Computed values

PET-OMat-S (machine-learned potential) run on NbWRuCu [Pmm2] (remark: without LO-TO splitting) finished: top optical phonon = 239 cm-1
GGA-PBEsol run on ellisite (Tl3AsS3) [R3m] (remark: without LO-TO splitting) finished: top optical phonon = 342 cm-1; vs lab value: highest zone-centre phonon 357 cm⁻¹ (powder, 77 K, infrared absorption)
SevenNet-0 (machine-learned potential) run on TaW2VP4 [C2] (remark: without LO-TO splitting) finished: top optical phonon = 339 cm-1
r²SCAN run on AlZn3 [Pm-3m], in the unit cell of AlPd3 (remark: without LO-TO splitting) finished: top optical phonon = 257 cm-1